W4IrPt3 (#42) by r²SCAN => length of lattice vector a 5.495 Å, b lattice parameter 8.961 Å, c-axis lattice parameter 9.874 Å, density 20.67 g/cc, average distance from each atom to its closest neighbor 2.746 Å, shortest center-to-vertex distance in the W coordination polyhedron 2.743 Å
ordered HfSi0.5Ge0.5O4 (#51) by HSE06 (remark: doubtful: two programs disagree under PBEsol) => length of lattice vector a 6.383 Å, c-axis lattice parameter 13.11 Å, Hf-site bond length averaged over the 6 nearest neighbours 2.052 Å
corundum-type V2O3 (#167), at a pressure of 6 GPa by r²SCAN => length of lattice vector a 4.937 Å, c-axis lattice parameter 13.95 Å, density 5.072 g/cc, average distance from each atom to its closest neighbor 1.956 Å, shortest center-to-vertex distance in the O coordination polyhedron 1.956 Å, maximum first-shell O–neighbour separation r_max 2.054 Å [lab value: V2O3 (corundum, R-3c) at ambient pressure: a = 4.952, c = 14.003 Å (single crystal, metallic phase), density = 4.87 g/cm³ (given as specific gravity)]
TlSbTe2 (#166) by r²SCAN => length of lattice vector a 4.467 Å, c-axis lattice parameter 23.74 Å, density 7.060 g/cc, average distance from each atom to its closest neighbor 3.178 Å, shortest center-to-vertex distance in the Te coordination polyhedron 3.100 Å, maximum first-shell Te–neighbour separation r_max 3.413 Å [lab value: a = 4.425, c = 23.303 Å (diffraction), density = 7.34 g/cm³ (X-ray density)]
Ca2Nb2O7 (C2/m) by HSE06 => length of lattice vector a 6.749 Å, b lattice parameter 9.712 Å, c-axis lattice parameter 5.486 Å, density 3.558 g/cc, average distance from each atom to its closest neighbor 1.931 Å, angle between the a and c axes of the conventional cell 101.2 deg [lab value: Ca2Nb2O7 (phase not stated): density = 4.496 g/cm³ (from XRD lattice parameters)]
NpN (#225) by PBEsol => length of lattice vector a 4.796 Å, density 15.12 g/cc, average distance from each atom to its closest neighbor 2.398 Å, shortest Np nearest-neighbor distance 2.398 Å [lab value: a = 4.897 Å (NaCl type), density = 14.19 g/cm³ (cubic)]
L10 TiIr, uniaxial strain ∥ [110]: +0.8% by r²SCAN => length of lattice vector a 2.926 Å, c-axis lattice parameter 3.481 Å, density 13.38 g/cc, average distance from each atom to its closest neighbor 2.694 Å, shortest center-to-vertex distance in the Ti coordination polyhedron 2.694 Å, maximum first-shell Ti–neighbour separation r_max 2.926 Å [lab value: unstrained TiIr (tetragonally distorted CsCl type, P4/mmm): a = 2.915, c = 3.468 Å]
C18H10Te4 (#2), at a pressure of 3 GPa by r2SCAN+D3(BJ) => length of lattice vector a 6.562 Å, c-axis lattice parameter 8.244 Å, density 3.434 g/cc, average distance from each atom to its closest neighbor 1.283 Å, shortest center-to-vertex distance in the H coordination polyhedron 1.076 Å, maximum first-shell H–neighbour separation r_max 1.088 Å
RuNi5 (#38), (010) plane strained biaxially by +3.6% by PBEsol => length of lattice vector a 4.205 Å, b lattice parameter 2.438 Å, c-axis lattice parameter 13.45 Å, density 9.502 g/cc, average distance from each atom to its closest neighbor 2.438 Å, shortest center-to-vertex distance in the Ni coordination polyhedron 2.438 Å
ordered In0.6Al0.4P0.2Sb0.8 (#5) by HSE06 => length of lattice vector a 13.88 Å, b lattice parameter 6.250 Å, c-axis lattice parameter 9.852 Å, density 5.005 g/cc, average distance from each atom to its closest neighbor 2.589 Å, angle between the a and c axes of the conventional cell 134.6 deg
NiAs-type VS, at a pressure of 10 GPa by r²SCAN => length of lattice vector a 3.109 Å, c-axis lattice parameter 6.004 Å, density 5.484 g/cc, average distance from each atom to its closest neighbor 2.340 Å, shortest center-to-vertex distance in the S coordination polyhedron 2.340 Å, maximum first-shell S–neighbour separation r_max 2.340 Å [lab value: VS (hP4, P63/mmc) at ambient pressure: a = 3.35 Å; VS (hexagonal, P63/mmc) at ambient pressure: density = 4.89 g/cm³ (theoretical density)]
WTeO6 (#65) by r²SCAN => length of lattice vector a 7.312 Å, b lattice parameter 12.68 Å, c-axis lattice parameter 7.567 Å, density 5.787 g/cc, average distance from each atom to its closest neighbor 1.892 Å
Cl (I4/m) by HSE06+D3 => length of lattice vector a 12.00 Å, c-axis lattice parameter 4.031 Å
GeH4 (#15) by r2SCAN+rVV10 (remark: doubtful: two programs disagree under rev-vdW-DF2) => length of lattice vector a 6.573 Å, b lattice parameter 7.831 Å
M'-LuTaO4, (010) plane strained biaxially by +1.5% by r²SCAN => length of lattice vector a 5.144 Å, b lattice parameter 5.333 Å, c-axis lattice parameter 5.330 Å, density 9.592 g/cc, average distance from each atom to its closest neighbor 1.983 Å, shortest center-to-vertex distance in the O coordination polyhedron 1.879 Å [lab value: LuTaO4 (M'-type fergusonite, P2/a, P2/c): a = 5.237, b = 5.424, c = 5.058 Å (ceramic, P2/a setting, powder XRD, on the paper's own axes); unstrained LuTaO4 (phase not stated): density = 9.75 g/cm³]
V3Ru3Ga2 (R3m) by r²SCAN => length of lattice vector a 4.227 Å, c-axis lattice parameter 20.73 Å, density 9.249 g/cc, average distance from each atom to its closest neighbor 2.564 Å